First-principles data

At the PET-MAD-S 1.6 (machine-learned potential) level, Al2AsSb in P4/mmm shows a volume per atom of 21 Å³/atom.
According to DFT-PBE, C15 Al₂Sc in Fd3̄m (under an applied pressure of 6 GPa) has a density of states within about 0.2 eV of the Fermi energy of 0.591 states/eV per atom.
According to PET-OMat-S (machine-learned potential), As₃CaLi₃Mn in R3̄ has a G_Hill of 20.85 GPa, a Hill-averaged Young's modulus of 53.59 GPa, a C11 of 63.99 GPa, a C12 of 30.03 GPa, a C13 of 28.14 GPa and a C33 of 73.49 GPa.
At the PBE+U level, Mn₂O₈Pb₂Sn in C2 shows a largest local magnetic moment (spin contribution) of 2.080 μ_B.
According to r2SCAN+rVV10, a nanosheet of GaTe has an E_vac − E_CBM of 3.7 eV.
At the rev-vdW-DF2 level, SeTeV in P6̄m2 (-1.2% biaxial strain parallel to (0001)) shows a unit-cell edge length a of 3.403 Å, a c of 13.24 Å, a density of 6.442 g/cm³, a nearest-neighbor distance averaged over all atoms of 2.595 Å, a shortest Se nearest-neighbour distance of 2.514 Å and a distance from selenium to the furthest atom in its first coordination sphere of 2.514 Å.
According to DFT (LDA), BN in P6̄m2 ((0001) biaxial strain, ε∥ = +3%, ε⊥ = 0) has a lowest Γ-point phonon frequency excluding acoustic modes (imaginary reported as negative) of 45.51 cm^-1.
According to DFT-HSE06, Al₂InP₃ in P3m1 has a computed Eg^dir of 2.795 eV.
At the DFT-PBE level, ordered Ga₀.₂₅Al₀.₇₅P₀.₅As₀.₅ in Pm (+1% biaxial strain parallel to (001)) shows a lowest Γ-point phonon frequency excluding acoustic modes (imaginary reported as negative) of 87.95 cm^-1, an ε∞ (isotropic average) of 9.691 and a n_avg (long-wavelength limit, mean over directions) of 3.113.
According to rigid-ion Morse (force field), rutile O₂Sn ((001) biaxial strain, ε∥ = +1.6%, ε⊥ = 0) (remark: without LO-TO splitting) has a maximum zone-center phonon frequency (no LO-TO splitting) of 812 cm^-1. Measurements on unstrained O2Sn (rutile, P42/mnm) find a highest zone-centre phonon of 782 cm⁻¹ (single crystal, B2g).
At the optB88-vdW level, L12-ordered Au₃Cu shows a polycrystalline Poisson's ratio ν (Hill average) of 0.414, a longitudinal wave velocity of the polycrystalline aggregate of 3.291 km s⁻¹, a shear sound speed (polycrystalline) of 1.260 km s⁻¹ and a Debye temperature from elastic wave velocities of 166.9 K.
At the MACE-MPA-0 (machine-learned potential) level, Gd2O3 in P-3m1 (on the lattice of Y2O3) (remark: without LO-TO splitting) shows a maximum zone-center phonon frequency (no LO-TO splitting) of 477 cm^-1. As measured, unstrained Gd2O3 (Ia-3) has a highest zone-centre phonon of 569 cm⁻¹ (powder, Raman).
At the DFT-PBEsol level, zincblende GaN in F4̄3m shows a static εr of 11. Experimentally, it has a static permittivity of 9.4 (zincblende, 300 K).
According to DFT-r2SCAN, In₂Mg₂O₅ in P6₃/mmc has a computed Eg^dir of 2.230 eV.
At the AM05 level, CaO₆PbTi₂ in P4/mmm shows a volume per atom of 12 Å³/atom.
According to PET-MAD-S 1.6 (machine-learned potential), C₂NbSi in P3m1 (+1% biaxial strain parallel to (0001)) has an energy difference ΔE with respect to the unstrained lattice of 2.472 meV atom⁻¹ and an average in-plane normal stress (+ tensile, − compressive) of 3.302 GPa.